DFT results

Co3F8 [Cmmm] | spin-polarised G₀W₀@HSE06 | margin from the conduction edge up to the lowest empty d level by G0W0 from HSE06 0.00 eV
tetragonal Na2SrP4O12 [I-4] | r2SCAN meta-GGA | density 2.92 g/cm³ | energy above competing phases 40 meV/atom | cohesive energy 5.25 eV/atom
tetragonal CaIr2P2 [I4/mmm] | r2SCAN meta-GGA | energy of formation -0.9 eV per atom
tetragonal KNaTl2S4 [P4/mcc] | HSE06 hybrid DFT | calculated least direct gap 2.29 eV
orthorhombic Co2FeCl6 [Pnnm] | r²SCAN+U+rVV10 | density 3.54 g/cm³ | energy above competing phases 31 meV/atom
wolframite-type indium tantalate | HSE06 hybrid DFT | volume 12 Å³ per atom [observed: volume = 11.98 Å³/atom (diffraction)]
orthorhombic rubidium hydroxide [P212121] | r2SCAN meta-GGA | energy of formation -1.4 eV per atom [observed: RbOH (P21/m): formation enthalpy = -418.2 kJ/mol (298.15 K)]
tetragonal TiMo8Pt [P4mm] | DFT (PBE) | net moment 0.0 μB per atom
rhombohedral CdS2O6 [R-3] | r2SCAN meta-GGA | volume 14 Å³ per atom
monoclinic Ca2ThI6 [P21/m] | r²SCAN+rVV10 | volume 39 Å³ per atom
TiFe4Al8 [I4/mmm] | r2SCAN meta-GGA | calculated band gap 0.0 eV
rhombohedral TaVC2 [R-3m] | r²SCAN+rVV10 | net moment 0.0 μB per atom
orthorhombic SrBi2S4 [Pnma] | r²SCAN+rVV10 | energy of formation -1.0 eV per atom
tetragonal MgNi2O4 [I41/amd] | r2SCAN meta-GGA | volume 10 Å³ per atom
orthorhombic BaCu2SiSe4 [I222] | r²SCAN+rVV10 | calculated band gap 0.8 eV [observed: BaCu2SiSe4 (trigonal): band gap = 2.62 eV (single crystal)]
rhombohedral RbErS2 [R-3m] | r²SCAN+rVV10 (remark: 4f moments left out) | net moment 0.0 μB per atom
Mn4SbTe3 [P-43m] | r2SCAN meta-GGA | volume 31 Å³ per atom
MgB4C2N2 [Pmc21] | r2SCAN meta-GGA | density 2.24 g/cm³ | cohesive energy 6.37 eV/atom
tetragonal CuGa2PN4 [I-4] | r2SCAN meta-GGA | net moment 0.0 μB per atom
triclinic LiZrHTeO6 [P1] | r²SCAN+rVV10 | volume 11 Å³ per atom
tetragonal MoTcF6 [P4/mmm] | r²SCAN+U | largest atomic moment 1.72 μB | magnetisation 0.00 T
monoclinic BaP2 [P21/c] | r²SCAN+rVV10 | volume 27 Å³ per atom
triclinic Ba6(S3)(SH)2SF6 [P1] | r²SCAN+rVV10 | net moment 0.0 μB per atom
trigonal GeAs4Te7 [P3m1] | rev-vdW-DF2 | energy of formation 0.0 eV per atom
LiZnCl3 [Cmc21] | r²SCAN+rVV10 | energy of formation -1.7 eV per atom
tetragonal Mg2Ni2H [P4/mmm], element: H | r2SCAN meta-GGA | mean binding energy of the H 0.40 eV per atom | swelling with the H, against the emptied crystal 5.2 % | energy above rivals with all the H removed 54 meV per atom | size of the swelling with its H 5.2 % | mean binding energy of H 0.40 eV
C5H4OS2Br2 [C2/c] | r²SCAN+D4 | energy of formation -0.1 eV per atom
tetragonal BaLaMnFeO6 [P4/nmm] | r2SCAN meta-GGA | density 6.72 g/cm³ | energy above competing phases -1 meV/atom | cohesive energy 5.80 eV/atom
cubic potassium calcium fluoride [Pm-3m] | r2SCAN meta-GGA | shear modulus 28 GPa | Young's modulus 72 GPa
tetragonal rhenium dioxide [I4/mcm] | DFT (PBE) | net moment 0.0 μB per atom
orthorhombic barium manganese fluoride [Cmc21], transition: Néel | r²SCAN fit to orders, Monte Carlo | Néel temperature by the fit to orders 38 K [observed: Néel temperature = 25 K (BaMnF4 type, AFMR and ESR)]
rhombohedral K2CaMnCl6 [R-3] | r²SCAN+U | density 2.20 g/cm³ | energy above competing phases 34 meV/atom